rSCAN predicts that Nb3W4Ta (Cmmm, #65) (+6.75% shear strain between [001] and [010]) has a calculated bandgap energy of 0.00 eV.
LDA gives MoSSe (P-6m2) (-0.5% uniaxial strain along [0001]) a ΔE vs. the undeformed cell of 0.103 meV atom⁻¹ and a uniaxial tensile stress (negative in compression) of -0.278 GPa.
WC predicts that Ni3CoFe2Mn2 (P4mm, #99) (at 5 GPa) (remark: doubtful) has a DOS spin polarization near EF of 16.98 %.
HSE06 gives ZnSn4S5 (I4/mmm, #139) (at 3 GPa) a calculated bandgap energy of 0.22 eV.
r²SCAN gives Ni3PdRu4Si4 (Pm, #6) (+0.5% uniaxial strain along [010]) a distance from Ru to its farthest first-shell neighbor of 2.932 Å and an average strain perpendicular to the loading direction of -0.171 %.
PET-OMat-S (machine-learned potential) predicts that α-AlAgO2 (-1.2% uniaxial strain along [0001]) has a minimum optical phonon frequency ω_min at the Γ point (imaginary modes negative) of 103.0 cm⁻¹.
GGA-PBEsol predicts that In4GaAl2P7 (R3m) (-2% uniaxial strain along [0001]) has a cell parameter a of 4.047 Å, a unit-cell parameter c of 67.81 Å, a volumetric mass density of 4.142 g/cc, an avg. NN distance rNN of 2.413 Å, a minimum distance from Al to its nearest neighbors of 2.334 Å and a distance from Al to its farthest first-shell neighbor of 2.427 Å.
PET-MAD-S 1.6 (machine-learned potential) predicts that InSc2N3 (P4/mmm, #123) has a C44 of 142.6 GPa, a Voigt-Reuss-Hill Poisson ratio ν_VRH of 0.216, an aggregate compressional wave velocity VP of 7.989 km/s, a polycrystalline shear wave velocity of 4.810 km/s and a Debye characteristic temperature from elastic data of 696.5 K.
PET-MAD-S 1.6+D3(BJ) (machine-learned potential) predicts that PtS2 (P-3m1, #164) (+0.8% biaxial strain in the (0001) plane) (remark: doubtful: it relaxed to a cell whose proportions differ from the given one's by over 8%) has a minimum optical phonon frequency ω_min at the Γ point (imaginary modes negative) of 302.8 cm⁻¹.
PBE0 predicts that LiLaV2O7 (I-4m2) (+3% uniaxial strain along [110]) has a calculated bandgap energy of 2.28 eV.
GGA-PBE predicts that AlGaO3 (R-3c, #167) has a harmonic mean of the directional hole effective masses of 0.816 m_e.
SCAN gives Ti8Si5Ge3 (Pm, #6) (+1% biaxial strain in the (001) plane) a DOS within ~0.4 eV of EF of 0.525 states/eV per atom.
GGA-PBE gives rock-salt LuSe (Fm-3m, #225) a DOS within ~0.2 eV of EF of 0.492 states/eV per atom, a ⟨vF⟩ of 8.352 10⁵ m/s, a G_Hill of 22.14 GPa, a Young's modulus E in the Hill approximation of 61.01 GPa, a C11 of 207.3 GPa and a C12 of 21.42 GPa.
r²SCAN predicts that FeCdCsF6 (Imma, #74) has a net spin moment of 0.00 μ_B/atom.
GGA-PBEsol gives CrWO6 (Cmm2, #35) (+1.8% shear strain between [010] and [001]) (remark: doubtful) a harmonic mean of the directional hole effective masses of 1.781 m_e.
GGA-PBE gives Mo4CoNi (R-3m) an enthalpy of formation of 0.62 eV per atom.
GGA-PBEsol gives Zn2Sc3La3C2 (P-4m2, #115) a volumetric mass density of 5.457 g/cc, an avg. NN distance rNN of 2.507 Å, a cell parameter a of 4.696 Å, a unit-cell parameter c of 9.747 Å and an average distance from the Zn site to its 12 nearest neighbors of 3.366 Å.
HSE06 gives lonsdaleite Si (+2.4% uniaxial strain along [0001]) a calculated bandgap energy of 1.11 eV. As measured, unstrained Si (4-layer polytype, P63/mmc) has a band gap of 1.2 eV (optical transmission).
rigid-ion Morse (force field) gives TiFe2BaO6 (R3, #146) (-1% uniaxial strain along [0001]) a ΔE vs. the undeformed cell of 0.826 meV atom⁻¹ and a uniaxial tensile stress (negative in compression) of -2.224 GPa.
GGA-PBE predicts that Ti2NbMoC4 (R3m) has an enthalpy of formation of -0.61 eV per atom.
GGA-PBEsol gives LuS (P63/mmc, #194) an enthalpy of formation of -1.86 eV per atom. Experimentally, LuS (Fm-3m) has a formation enthalpy of -416.6 kJ/mol (powder, 298 K, Knudsen effusion mass spectrometry with Gibbs-Duhem integration).
GGA-PBE gives Pd2SnTe4Se2 (P3m1, #156) (on the lattice of TiPd2Te4Se2) a DOS within ~0.2 eV of EF of 0.447 states/eV per atom.
MS2 predicts that Sb2CuSn (Fm-3m, #225) (remark: doubtful) has a DOS within ~0.2 eV of EF of 0.456 states/eV per atom.
GGA-PBEsol gives Ni6CoMn (Pmm2, #25) a net spin moment of 1.05 μ_B/atom.